{"formula": "rock-salt GaTe", "sg": "Fm-3m", "xc": "SCAN", "volume [Å³/atom]": 24.7, "expt.": "GaTe (C2/m): volume 29.94 Å³/atom (diffraction)"}
{"formula": "Sr2Ta2O7", "sg": "Cmc21, orthorhombic", "case": "+2% equibiaxial strain in (001)", "xc": "DFT (PBEsol)", "volume [Å³/atom]": 14.3, "expt.": "unstrained Sr2Ta2O7 (Cmc21): volume 13.84 Å³/atom (diffraction)"}